When TaNbMoNi [No. 216] is calculated with r2SCAN, the atomic volume is 15.6 A^3/atom.
We ran r2SCAN on Zn₂TiPbO₆ [No. 146] (remark: without LO-TO splitting) and found that its highest-frequency Γ mode without LO–TO splitting is 680 cm^-1.
When MgZnCd2S3Se [Cm] is calculated with vdW-DF-C09, the calculated E_gap is 1.63 eV.
We ran LDA (VWN) on NaCaAlH6 [F-43m] and found that its electron effective mass m* is 0.52 mₑ.
When Y₂HfAs₃ [No. 164] is calculated with PET-OMAD-S (machine-learned potential), the formation energy per atom is -1.41 eV per atom.
We ran PBEsol on B₂CSe [No. 122] (cell parameters taken from B₂CS) and found that its calculated E_gap is 0.50 eV.
When La2AsBi [R-3m] is calculated with PBEsol, the formation energy per atom is -1.28 eV per atom.
We ran PBEsol on Ga₄AlP₅ [No. 82] and found that its atomic volume is 20.2 A^3/atom.
We ran PET-OMat-S+D3(BJ) (machine-learned potential) on RbCuTe [No. 194] and found that its lowest zone-center optical phonon frequency (negative if imaginary) is 42.67 cm^-1, its direction-averaged lattice contribution to the thermal conductivity at 300 K is 2.512 W/m·K, its in-plane (⊥ c) lattice thermal conductivity at 300 K is 3.129 W/m·K, its lattice thermal conductivity κ_L along c at 300 K is 1.278 W/m·K and its mean κ_lat of the monoisotopic crystal at T = 300 K is 2.541 W/m·K.
When Rh₃Al [No. 194] is calculated with HSE06, the atomic volume is 13.5 A^3/atom.
When HfNi₄Al₃ [No. 123] is calculated with HISS, the density of states within about 0.2 eV of the Fermi energy is 0.306 states/eV per atom.
We ran LDA on B2 NiMn [No. 221] (+3% [111] uniaxial strain) and found that its magnetic moment is 2.16 Bohr magnetons per atom.
We ran PET-OMAD-S (machine-learned potential) on PtIr₂ [No. 164] (remark: without LO-TO splitting) and found that its highest-frequency Γ mode without LO–TO splitting is 191 cm^-1.
We ran PBEsol on SrZnCdF6 [P312] (-1% biaxial strain in the (0001) plane) and found that its static dielectric constant κ is 8.1.
We ran r2SCAN on Cd3Hg2Se5 [R3m] (-1% biaxial strain in the (10-10) plane) (remark: without LO-TO splitting) and found that its highest-frequency Γ mode without LO–TO splitting is 194 cm^-1.
When Mg₃HgSe₂Te₂ [No. 160] is calculated with LDA+U, the atomic volume is 29.2 A^3/atom.
When Pt2AgAu [P2/m] (+2% biaxial strain in the (001) plane, other dimensions held) is calculated with SOGGA (remark: without LO-TO splitting), the highest-frequency Γ mode without LO–TO splitting is 187 cm^-1.
We ran HISS on GaIn4As5 [Cm] and found that its calculated min. direct gap is 0.899 eV and its direction-averaged hole mass m_h (harmonic mean) is 0.126 mₑ. Experiment gives In0.8Ga0.2As (alloy, zinc blende, F-43m) a band gap of 0.52 eV (film, 300 K, photoluminescence).
We ran r²SCAN+rVV10 on Rh₂Ga₂Ge [No. 164] and found that its formation energy per atom is -0.51 eV per atom.
When ZnHg₃Se₂STe [No. 6] is calculated with Stillinger-Weber (force field), the B_0 is 58 GPa.
When beta-ZnMoO₄ is calculated with HSE06, the unit cell dimension a is 4.700 Å, the unit cell dimension b is 5.781 Å, the cell length c is 4.854 Å, the mass density is 5.674 g/cm^3, the average distance from each atom to its closest neighbor is 1.837 Å and the angle between the a and c axes of the conventional cell is 90.53 degrees. Measurements on it find a = 4.698, b = 5.738, c = 4.896 Å (single crystal, 293 K, single-crystal X-ray diffraction, on the paper's own axes). Measurements on ZnMoO4 (P-1) find a density of 4.34 g/cm³.
We ran r2SCAN on Mg₃HgTe₄ [No. 6] and found that its calculated E_gap is 1.50 eV.
We ran LDA on MgCd₂HgSe₄ [No. 121] (-2.4% isotropic strain within the (001) plane) and found that its atomic volume is 26.9 A^3/atom.
When Ti2WAl3 [Cmmm] is calculated with HSE06, the formation energy per atom is -0.31 eV per atom.
When CsAuZnTe₂ [No. 67] is calculated with mTASK, the electron effective mass m* is 0.34 mₑ.
When 1T-NbTe₂ is calculated with vdW-DF3-opt2, the density of states within about 0.4 eV of the Fermi energy is 0.624 states/eV per atom.
We ran PBEsol on BaCaAg2AsP [C2/m] and found that its atomic volume is 23.2 A^3/atom.
We ran HISS on 1T-TiS₂ (+1.2% shear deformation between [1-100] and [11-20]) and found that its calculated min. direct gap is 1.481 eV.
We ran LDA on BaCaCdSb₂ [No. 36] (remark: doubtful: the gap is so narrow that the bands may be inverted) and found that its direction-averaged hole mass m_h (harmonic mean) is 0.182 mₑ.
When NbWSi [No. 69] is calculated with r2SCAN, the density of states within about 0.2 eV of the Fermi energy is 0.728 states/eV per atom, the isotropically averaged Drude plasma energy is 4.238 eV and the direction-averaged resistivity scaling figure of merit (ρ_0λ) is 11.57 10⁻¹⁶ Ω m².
We ran AM05 on Lu3O4Br [P4/mmm] and found that its atomic volume is 16.2 A^3/atom.
We ran r2SCAN on Hg₅S₂Se₂Te [No. 160] and found that its formation energy per atom is -0.21 eV per atom.